Simulation summary

We ran DFT (LDA) on CuAl2-type CrSb2 (spins ferromagnetic) and found that its magnetization M is 0.66 μB/atom. In experiments on CrSb2 (I4/mcm), the saturation moment per atom is 0.4 μB (saturation moment). When CN2Nb2V (I4mm, #107) is calculated with DFT (LDA), the magnetization M is 0.00 μB/atom. We ran PBE+U on BaCrO2 (P4/mmm) (-2% biaxial strain in the (001) plane) and found that its magnetization M is 0.00 μB/atom. We ran DFT-PBEsol on O3RuSr (I4/mcm, #140) (+1% biaxial strain in the (001) plane, other dimensions held) and found that its magnetization M is 0.33 μB/atom. Experiment gives unstrained O3RuSr (orthorhombic perovskite, Pnma) a saturation moment per atom of 0.28 μB. When CoFeNi (P3m1, #156) is calculated with DFT-PBE, the magnetization M is 1.64 μB/atom. Experiment gives Fe0.333Co0.333Ni0.333 (alloy, Fm-3m) a saturation moment per atom of 1.702 μB (5 K, SQUID magnetometry). We ran DFT-PBE on KMn2O6Y (P-6m2, #187) and found that its magnetization M is 0.60 μB/atom. We ran HSEsol on Ba2FeO6Ta (P4/mmm, #123) (spins ferromagnetic) and found that its magnetization M is 0.50 μB/atom. We ran DFT-PBEsol on Ba2CuO6Te (I4/m, #87) (on the lattice of Sr2CuTeO6) and found that its magnetization M is 0.07 μB/atom. We ran DFT (LDA) on Co6NiPt (P-6m2, #187) (+2% uniaxial strain along [11-20]) and found that its magnetization M is 1.34 μB/atom. When BGa2NiTa3 (Fd-3m, #227) is calculated with DFT-PBE, the magnetization M is 0.00 μB/atom. When CdCrSTe (P3m1, #156) (on the lattice of CrMnSTe) is calculated with DFT-PBE, the magnetization M is 0.61 μB/atom. When FeVO3 (R3c) (-1.5% biaxial strain in the (0001) plane) is calculated with DFT-PBEsol (remark: doubtful), the magnetization M is 0.60 μB/atom. Measurements on unstrained FeVO3 (phase not stated) find a saturation moment per atom of 0.03 μB (4.2 K, at 11 kG, weak net moment, vibrating coil magnetometer). We ran r2SCAN+rVV10 on ReSe4W (P-6m2, #187) (at 2 GPa) and found that its magnetization M is 0.14 μB/atom. We ran DFT-r2SCAN on an ultrathin sheet of ClCrP (+3% uniaxial strain in its plane, at right angles to a shortest lattice vector) and found that its magnetization M is 0.67 μB/atom. We ran WC on PbNi2O3 (Cmmm) and found that its magnetization M is 0.11 μB/atom. When VNBr (Cmmm) (on the lattice of NbNBr) is calculated with DFT-PBE, the magnetization M is 0.22 μB/atom. When BiFeMoP (Pm, #6) is calculated with DFT-PBE, the magnetization M is 0.30 μB/atom. When Al2La3O9Ru (P4/mmm, #123) is calculated with DFT-PBEsol, the magnetization M is 0.02 μB/atom. We ran DFT (LDA) on CrF3K (Pm-3m, #221) (at 8 GPa) and found that its magnetization M is 0.80 μB/atom. When ReSeTe (P-6m2) is calculated with PBE+D3(BJ), the magnetization M is 0.10 μB/atom. When Rb2AgMnF6 (Fm-3m) is calculated with DFT (LDA), the magnetization M is 0.40 μB/atom. When MoVS3Te (P3m1) is calculated with HSEsol, the magnetization M is 0.17 μB/atom. We ran DFT-PBE on perovskite CoF3K (Pm-3m, #221) (remark: not the ground state) and found that its magnetization M is 0.60 μB/atom. We ran DFT-r2SCAN on As2CsO8V (C2/m, #12) and found that its magnetization M is 0.00 μB/atom. We ran PW91 on SrMnPb2 (I4/mmm) (remark: not the ground state) and found that its magnetization M is 0.93 μB/atom. We ran DFT-PBEsol on Co2NiPt (P3m1, #156) and found that its magnetization M is 1.10 μB/atom. We ran DFT (LDA) on AgTe2V (R-3m, #166) (remark: not the ground state) and found that its magnetization M is 0.52 μB/atom. When Nb3O8V (P2/m, #10) (-4.5% biaxial strain in the (001) plane, other dimensions held) is calculated with DFT-PBE, the magnetization M is 0.18 μB/atom. When Br6NiSn (R3, #146) is calculated with DFT (LDA), the magnetization M is 0.25 μB/atom. When AlBi2O6Ru (P4/mmm, #123) is calculated with SCAN, the magnetization M is 0.00 μB/atom. When Bi6FeO18Ti4 (Fmm2, #42) is calculated with PBE+U, the magnetization M is 0.14 μB/atom. When CaMnAsBi (I4/mmm) (+3% biaxial strain in the (001) plane) is calculated with DFT-PBE, the magnetization M is 0.00 μB/atom.